Calculated properties

GAM run on Rb2AuI (R-3m) finished: theoretical min. direct gap = 2.728 eV
optB88-vdW run on Ir1 Nb1 Pb1 (No. 216) finished: theoretical min. direct gap = 1.063 eV
HISS run on Cs1 Ga1 H4 (No. 216) finished: theoretical min. direct gap = 6.328 eV
HSE06 hybrid DFT run on PbBiO2F (P21/m) finished: theoretical min. direct gap = 3.410 eV
HSE06 hybrid DFT run on wurtzite CdS (No. 186), under 3 GPa pressure finished: theoretical min. direct gap = 2.100 eV [expt.: CdS (P63mc) at ambient pressure: band gap 2.42 eV (bulk)]
r2SCANh run on Y2W2O9 (P-1), on the lattice of La2W2O9 finished: theoretical min. direct gap = 4.232 eV
HSE06 hybrid DFT run on Cs3 Rb1 Te2 (No. 115), under 0.5 GPa pressure finished: theoretical min. direct gap = 2.643 eV
SCAN run on As3 Ga3 In2 P2 (No. 44), (001) in-plane biaxial strain of +2%, no out-of-plane cell relaxation finished: theoretical min. direct gap = 0.302 eV
r2SCAN0 run on Hf2SnPtS8 (P3m1) finished: theoretical min. direct gap = 3.127 eV
HSE06 hybrid DFT run on Cu2Ga2Se3Te (C2), +2.4% shear strain between [100] and [010] finished: theoretical min. direct gap = 1.284 eV, strain energy = 1.705 meV per atom, shearing stress (τ) = 0.970 GPa
revTPSS run on S1 Se4 Sr5 (No. 139), under 1 GPa pressure finished: theoretical min. direct gap = 2.285 eV
HISS+SOC run on P1 Sb1 Si1 Zn1 (No. 9), biaxial ε_∥ = -1.5%, (001) plane finished: theoretical min. direct gap = 1.777 eV
r2SCAN meta-GGA run on α-V2O5 (Pmmn), +1.5% uniaxial strain along [010] finished: theoretical min. direct gap = 2.470 eV [expt.: unstrained V2O5 (Pmmn): smallest direct gap 2.3 eV (powder, diffuse reflectance)]
rSCAN run on Br1 C1 Cl1 N2 Sr2 (No. 8) finished: theoretical min. direct gap = 5.029 eV
PBE0-1/3+SOC run on Se2 Te1 Zn3 (No. 21) finished: theoretical min. direct gap = 2.215 eV
DFT (PBEsol) run on Au4 Cs1 P2 Rb1 (No. 119) finished: theoretical min. direct gap = 0.927 eV